DFT results

We ran hybrid DFT (HSE06) on orthorhombic LaGaO3 (+1.5% biaxial strain in the (001) plane) and found that its calculated band-gap energy is 5.28 eV. Measurements on unstrained LaGaO3 (Pnma) find a band gap of 4.4 eV.

We ran DFT (LDA) on ordered IrCo2Al0.5Ga2.5 [I4/mmm] and found that its calculated band-gap energy is 0.00 eV.

We ran TPSS on CuAlTe2 [R3m] and found that its calculated band-gap energy is 0.00 eV. In experiments on CuAlTe2 (chalcopyrite, I-42d), the band gap is 2.06 eV (300 K).

We ran mBEEF on Sc2AsO2 [I4/mmm] and found that its calculated band-gap energy is 0.00 eV.

When Ti3In3Al2 [P-62m] is calculated with vdW-DF3-opt2, the calculated band-gap energy is 0.00 eV.

We ran WC on GaVO4 [P2/c] (on the lattice of InVO4) and found that its calculated band-gap energy is 1.54 eV.

When InSc3O6 [R-3] is calculated with hybrid DFT (HSE06), the calculated band-gap energy is 5.81 eV.

We ran hybrid DFT (HSE06) on GaAl2N3 [P3m1] (-3% uniaxial strain along [0001]) and found that its calculated band-gap energy is 4.37 eV. Experimentally, GaAl2N3 (alloy, P63mc) has a band gap of 4.87 eV (film, optical transmittance and reflectance).

We ran DFT (PBEsol) on CaScSeS [R3m] and found that its calculated band-gap energy is 0.00 eV.

When ordered Ta0.5Nb2.5Ir [I4/mmm] is calculated with LDA (VWN), the calculated band-gap energy is 0.00 eV.

We ran r2SCAN+D4 on ZnHg3Te4 [R3m] and found that its calculated band-gap energy is 0.00 eV.

We ran vdW-DF3-opt2 on CsLaSTe [R3m] and found that its calculated band-gap energy is 1.48 eV.

When Li5CuO4 [C2/m] (-0.5% biaxial strain in the (100) plane) is calculated with sX-LDA, the calculated band-gap energy is 2.85 eV.

When ordered As2Se1.5Te1.5 [Cm] (-1% biaxial strain in the (100) plane) is calculated with HSE06+D3(BJ), the calculated band-gap energy is 0.81 eV. In experiments on unstrained As2Se1.5Te1.5 (alloy, amorphous), the optical gap is 0.94 eV (optical absorption edge).

We ran DFT (PBEsol) on CdHf3N4 [Pm-3m] and found that its calculated band-gap energy is 0.00 eV.

We ran hybrid DFT (HSE06) on TaRh2Al3 [P4mm] and found that its calculated band-gap energy is 0.00 eV.